Compound & Symmetry & System & Functional & Result & expt. \\
\hline
In2GaAlS5O & Cm & -3.6% uniaxial strain along [010], other dimensions held & mBJ & average electron effective mass 0.26 m0 & - \\
B6N5P & Cm & - & rev-vdW-DF2 & length of lattice vector a 13.14 angstrom; b-axis length 2.575 angstrom; c lattice constant 9.057 angstrom; ρ 2.105 g/cm^3; mean NN distance 1.483 angstrom; ∠(a, c) of the conventional cell 121.4 deg & - \\
SnSSe & P3m1 & - & DFT (LDA) & ΔEf -0.46 eV per atom & - \\
pilsenite (Bi4Te3) & - & -3% biaxial strain in the (0001) plane & SevenNet-0+D3(BJ) (machine-learned potential) & mean atomic volume 33.1 Å^3/atom & unstrained Bi4Te3 (R-3m): volume 34.22 Å³/atom (diffraction) \\